Simulation summary

Compound; Space group; Theory; Remark; Calculated bandgap [eV]; observed
LaRe4Al8; #139; r2SCAN; -; 0.00; -
Mg2Rh2PdSn4; P3m1; r2SCAN; -; 0.00; -
rhombohedral Pb2ScNbO6; #146; HSE06; -; 3.91; Pb2ScNbO6 (alloy, Pm-3m): band gap = 3.2 eV (optical absorption edge)
PbSnF8; #123; HSE06; -; 4.24; -
PbIBr; #62; r2SCAN+rVV10; -; 2.84; -
HoZrN2; #166; r2SCAN; 4f levels left out; 0.00; -
cubic BaF2; Fm-3m; HSE06; -; 8.76; band gap = 10.6 eV (probably a direct gap, at 298 K, by two-photon absorption)
DyVO4; I41/amd; r2SCAN; 4f levels left out; 3.34; band gap = 3.65 eV (powder, diffuse reflectance)
Sc2O3; R-3c; HSE06; -; 6.03; Sc2O3 (bixbyite, Ia-3): band gap = 6.3 eV
Tl(BF4)F2; #14; r2SCAN+rVV10; -; 2.73; -
Ba2YGaTe5; #36; r2SCAN+rVV10; -; 0.68; band gap = 1.08 eV (powder, diffuse reflectance)
Cs2Cu(SH)S; #12; r2SCAN+rVV10; -; 1.73; -